Simulation summary

DFT (r2SCAN) run on LiTa3O8 [C2/c], (22-1) surface finished: γ_surf = 1.02 J/m^2
DFT (r2SCAN) run on Cr₂Te₃ (chromium(III) telluride) [P3̄1c, trigonal] finished: magnetization M = 1.21 μB per atom [expt.: net moment 0.8 μB/atom (from magnetisation measurements)]